DFT results

With DFT (LDA), we obtain for a free-standing 2D crystal of coccinite (mercuric iodide) (3 layers) an ionization potential of 6.18 eV.

With RPBE, we obtain for the (100) surface of rutile VO2 in P42/mnm (6.8 Å film) a work function of 5.50 eV. When VO2 (P21/c) is measured, the work function is 4.81 eV.

Calculations on Rh2O3(II)-type indium oxide with SevenNet-0 (machine-learned potential) yield a formation energy of -1.58 eV/atom. Experiment gives In2O3 (Ia-3) a formation enthalpy of -925.8 kJ/mol (298 K, Kubaschewski thermochemical tables).

Calculations on a neutral O_{i} center in Zr3NbN4 in Cmmm (32-atom cell, from the pure elements) with r²SCAN+rVV10 (remark: doubtful: it includes the strain energy of another functional's geometry) yield a formation energy of -0.13 eV.

Calculations on the (11-20) facet of HgZn4S5 in R3m (7.7 Å film) with PBEsol+D3(BJ) yield an ionization potential of 6.02 eV.

With r²SCAN+rVV10, we obtain for a neutral Vac_{Sn} center in SnGeS2Se2 in C2/m (36-atom cell, from the pure elements) (remark: doubtful: it includes the strain energy of another functional's geometry) a formation energy of 3.80 eV.

With DFT-r2SCAN, we obtain for a neutral Ge_{Si} center (site 3 of 4) in Si4CGe3 in R3m (32-atom cell, from the pure elements) a formation energy of 0.43 eV.

With DFT-PBEsol, we obtain for a neutral Ga_{P} center in Ga3P2Sb in I-4m2 (30-atom cell) a theoretical widest gap near the Fermi level of 0.428 eV and a theoretical gap between filled and empty levels of 0.000 eV. In the lab, Ga3P2Sb (alloy, F-43m) shows a band gap of 1.7 eV (film, spectroscopic ellipsometry).